Simulation summary

Calculations on a sheet of SnS2 (two layers, turned 180°, S over a deeper S) with PBE+D3(BJ) yield a unit-cell edge length a of 3.663 Å, a mean nearest-neighbor separation of 2.583 Å, a separation of the outermost nuclei along the surface normal of 8.828 Å and a spacing d between monolayer centers in the bilayer of 5.863 Å.

With r2SCAN+D3(BJ), we obtain for a freestanding sheet of tantalum disulphide (TaS₂) (two monolayers stacked with a 180° twist, sulfur above sulfur) a unit-cell edge length a of 3.368 Å, a mean nearest-neighbor separation of 2.466 Å, a separation of the outermost nuclei along the surface normal of 9.503 Å and a spacing d between monolayer centers in the bilayer of 6.466 Å.

Calculations on ferroelectric lithium metaniobate (R3c) with DFT (PBE) yield a unit-cell edge length a of 5.186 Å, a length of lattice vector c of 14.00 Å, a ρ of 4.517 g/cc, a mean nearest-neighbor separation of 1.924 Å and a mean separation ⟨d⟩ between niobium and its 3 closest neighbors of 1.885 Å. In experiments on it, a = 5.148, c = 13.848 Å (powder XRD) and the density is 4644 kg/m³, or 4.644 g/cm³ (single crystal, 277 K).

With PBE+D3(BJ), we obtain for a freestanding sheet of ordered GaSe₀.₅S₀.₅ (bilayer, parallel stacking, Se over Ga) a unit-cell edge length a of 3.693 Å, a mean nearest-neighbor separation of 2.419 Å, a separation of the outermost nuclei along the surface normal of 12.60 Å and a spacing d between monolayer centers in the bilayer of 7.854 Å.

Calculations on a freestanding sheet of molybdenum(IV) selenide (MoSe₂) with PBE+D3(BJ) yield a unit-cell edge length a of 3.280 Å, a mean nearest-neighbor separation of 2.529 Å and a separation of the outermost nuclei along the surface normal of 3.352 Å.

With PBE+D3(BJ), we obtain for a sheet of Zn2PI (two layers, parallel, I over I) a unit-cell edge length a of 4.029 Å, a mean nearest-neighbor separation of 2.403 Å, a separation of the outermost nuclei along the surface normal of 10.84 Å and a spacing d between monolayer centers in the bilayer of 7.023 Å.

Calculations on a sheet of MoTe2 (two layers, parallel, Te over Te) with rev-vdW-DF2 yield a unit-cell edge length a of 3.529 Å, a mean nearest-neighbor separation of 2.729 Å, a separation of the outermost nuclei along the surface normal of 11.44 Å and a spacing d between monolayer centers in the bilayer of 7.807 Å.

Calculations on Ni₂BaAs₂ (C2/m) with DFT (PBEsol) yield a unit-cell edge length a of 12.10 Å, a b-axis length of 4.113 Å, a length of lattice vector c of 4.143 Å, a ρ of 6.906 g/cc, a mean nearest-neighbor separation of 2.528 Å and a lattice parameter β (conventional cell) of 109.3 deg.

With PBE+D3(BJ), we obtain for a freestanding sheet of ordered In₀.₅Ga₀.₅S (bilayer, 180° twist, S above a hollow site) a unit-cell edge length a of 3.728 Å, a mean nearest-neighbor separation of 2.447 Å, a separation of the outermost nuclei along the surface normal of 12.83 Å and a spacing d between monolayer centers in the bilayer of 7.884 Å.

Calculations on gallium monophosphide (GaP) (R3̄m) with DFT (PBE) yield a unit-cell edge length a of 3.883 Å, a length of lattice vector c of 19.30 Å, a ρ of 3.982 g/cc, a mean nearest-neighbor separation of 2.310 Å and a mean separation ⟨d⟩ between phosphorus and its 4 closest neighbors of 2.356 Å. Experimentally, GaP (zinc blende, F-43m) has a density of 4.138 g/cm³.

Calculations on LaHO2 (P21/m) with DFT (r2SCAN) yield a unit-cell edge length a of 4.443 Å, a b-axis length of 3.935 Å, a length of lattice vector c of 6.413 Å, a ρ of 5.335 g/cc, a mean nearest-neighbor separation of 1.684 Å and a lattice parameter β (conventional cell) of 107.3 deg. As measured, it has a density of 5360 kg/m³ (monoclinic).

Calculations on WSTe (P6₃mc) with PBE+D3(BJ) yield a unit-cell edge length a of 3.319 Å, a length of lattice vector c of 12.84 Å, a ρ of 9.316 g/cc, a mean nearest-neighbor separation of 2.523 Å and a mean separation ⟨d⟩ between tungsten and its 6 closest neighbors of 2.572 Å.